Simulation summary

Formula; Symmetry; experimental value; Theory; Formation energy [eV per atom]
NiPd3AlGe3; Pm; -; r2SCAN; -0.46
beta-silver(I) molybdate; -; formation enthalpy = -840.9 kJ/mol; HSEsol; -1.17
PdCr2O6 (palladium chromium oxide); Cmmm; -; r2SCAN+U; -1.54
SrLaMgFeO5; P4mm; -; HSE06; -2.70
Cr4B3N; Cmcm; -; r2SCAN; -0.51
aluminum arsenide; P42/mnm; AlAs (F-43m): formation enthalpy = -27.8 kcal/mol (298 K); r2SCAN; -0.55
AlTi36N40 (aluminum titanium nitride); P4; -; r2SCAN; -1.88
Ba3GeO; Pnma; -; r2SCAN+rVV10; -1.56